Computed values

Within LDA, Hf5MoCo4 in P4/mmm (+3% [100]/[001] shear strain) is found to have a DOS near E_F (about ±0.2 eV) of 1.004 states/eV per atom, a spin polarization P close to the Fermi level of -1.74 % and a largest on-site spin moment of 0.502 Bohr magnetons.
NbIr in P2/m was studied in PBEsol, where its spectral reflectance at 589 nm equals 57.16 %, its optical constant n at 589 nm equals 3.741, its optical extinction coefficient at a wavelength of 589 nm equals 3.529, its optical constant n at 193 nm equals 1.381 and its optical extinction coefficient at a wavelength of 193 nm equals 2.877.
Within LDA, Ag6CdAl in P4/mmm is found to have a V/N of 16 Å3/atom.
Within TM, TiAu8 in I4/mmm is found to have a DOS near E_F (about ±0.2 eV) of 0.715 states/eV per atom.
Within PET-MAD-S 1.6 (machine-learned potential), GeSe2 in I-42d (fixed GeS2 cell) is found to have a second-order elastic constant C44 of 36.85 GPa, a ν (Hill average) of 0.310, a speed of sound (longitudinal, polycrystalline) of 3.406 km/s, an isotropic aggregate V_S of 1.787 km/s and a Debye temperature Θ_D from the average sound velocity of 205.4 K.
Sn5Se4Te in I4/mmm was studied in PBEsol, where its ΔH_f equals -0.4 eV per atom.
LaSn2TaO6 in Fm-3m was studied in LDA, where its computed electronic band gap equals 1.2 eV.
SrMg2Sb2O8 in P-3 was studied in MACE-MPA-0 (machine-learned potential), where its bulk modulus equals 62 GPa.
Cs2GeCl5Br in I4mm was studied in PBEsol, where its VRH shear modulus G equals 6.41 GPa, its isotropic Young's modulus in the Voigt–Reuss–Hill (VRH) scheme equals 16.27 GPa, its second-order elastic constant C11 equals 21.71 GPa, its second-order elastic constant C12 equals 5.74 GPa and its second-order elastic constant C13 equals 8.44 GPa.
Within PET-OMat-S (machine-learned potential), LiZnSeH in R-3m is found to have a V/N of 16 Å3/atom.
Within HSE12s, Hf4Fe4Cu2Rh2AlIn3 in Fmm2 (remark: not the ground state) is found to have a DOS near E_F (about ±0.4 eV) of 0.244 states/eV per atom, a spin polarization P close to the Fermi level of 27.48 % and a largest on-site spin moment of 2.915 Bohr magnetons.
Within PBEsol, CeCu2Si2 in I4/mmm is found to have a DOS near E_F (about ±0.2 eV) of 1.423 states/eV per atom.
Within RPA@r2SCAN, RbPbBi in P63mc is found to have a ΔH_f of -0.3 eV per atom.
Within LDA, Ta2W2S7Te in P3m1 (remark: doubtful: it includes the strain energy of another functional's geometry) is found to have a ΔH_f of -1.0 eV per atom.
Within LDA, C10H4Cl2N4Se4 in P21/c (remark: doubtful) is found to have a m_e* of 0.87 m0.
Within MS-B86bl, LaCoGe3 in I4mm is found to have a computed electronic band gap of 0.0 eV. Experimentally, LaCoGe3 (I4mm) has a band gap of 0 eV (a metal, no gap).
Within PBEsol, Ru2Al3 in I4/mmm (-1% biaxial strain in the (001) plane) is found to have a DOS near E_F (about ±0.2 eV) of 0.285 states/eV per atom, an E(ε) − E(0) of 3.295 meV atom⁻¹ and a mean in-plane normal stress in the tension-positive convention of -3.822 GPa.
Zr6O2N in P-31m (fixed Zr6C2N cell) was studied in PBEsol, where its DOS near E_F (about ±0.2 eV) equals 0.599 states/eV per atom, its VRH shear modulus G equals 81.21 GPa, its isotropic Young's modulus in the Voigt–Reuss–Hill (VRH) scheme equals 204.2 GPa, its second-order elastic constant C11 equals 286.4 GPa, its second-order elastic constant C12 equals 71.87 GPa and its second-order elastic constant C13 equals 71.56 GPa.
Within rev-vdW-DF2, TaCl4 in C2/m is found to have a computed electronic band gap of 1.0 eV.
InSb3S2Te4 in Pm (+2% biaxial strain in the (001) plane, other dimensions held) was studied in evGW@r2SCAN, where its computed direct gap E_g,dir equals 1.119 eV.
Within GFN1-xTB (tight binding), 8H-SiC ((11-20) biaxial strain, ε = -1.6%) is found to have a directionally averaged hole effective mass (harmonic mean) of 0.856 m0, an E(ε) − E(0) of 8.311 meV atom⁻¹ and a mean in-plane normal stress in the tension-positive convention of -7.492 GPa. When unstrained SiC (4H, P63mc) is measured, the hole mass is 1 m_e (300 K).
Within MACE-MPA-0 (machine-learned potential), Al4BN4Sb in R3m is found to have a ΔH_f of -0.8 eV per atom.
Ge6Se5Te in C2/m (-2% biaxial strain in the (010) plane) was studied in r2SCAN, where its lattice parameter a equals 13.03 Å, its b-axis length equals 4.063 Å, its unit-cell parameter c equals 11.32 Å, its theoretical density equals 5.845 g cm⁻³, its average nearest-neighbor distance ⟨d_NN⟩ equals 2.674 Å and its shortest Ge–X distance (X in the first shell) equals 2.603 Å.
C10H6S2 in P-1 was studied in LDA (remark: doubtful: it includes the strain energy of another functional's geometry), where its ΔH_f equals 0.1 eV per atom.
CuSiF6 in P-31c (fixed CuGeF6 cell) was studied in PBEsol, where its magnetic moment equals 0.1 μB per atom.
Within HSE06, SrMnWO6 in P312 is found to have a largest on-site spin moment of 2.954 Bohr magnetons.
Cs2KInF6 in Fm-3m (fixed Cs2KNiF6 cell) was studied in TM, where its computed direct gap E_g,dir equals 6.513 eV.
chalcopyrite CdGeAs2 was studied in r2SCAN, where its V/N equals 25 Å3/atom.
Within MACE-MPA-0 (machine-learned potential), Au3TaTe4 in P-42m (remark: doubtful: it relaxed to a cell whose proportions differ from the given one's by over 8%) is found to have a lowest zone-center optical phonon frequency (negative if imaginary) of -25.46 cm^-1.
CuAu-type NiPt was studied in WC, where its DOS near E_F (about ±0.2 eV) equals 1.507 states/eV per atom, its average v_F equals 3.156 10⁵ m/s, its spin polarization P close to the Fermi level equals -47.21 % and its largest on-site spin moment equals 0.712 Bohr magnetons. Experiment gives Ni0.5Pt0.5 (alloy, Fm-3m) an ordered moment of 0.28 μB (for Ni, magnetic diffuse neutron scattering).
Within AK13, Cd2Hg3ZnSe6 in Cm (external pressure of 4 GPa) is found to have a computed electronic band gap of 1.0 eV.
GaBNSb in P3m1 (external pressure of 1.5 GPa) was studied in r2SCAN, where its DOS near E_F (about ±0.4 eV) equals 0.136 states/eV per atom.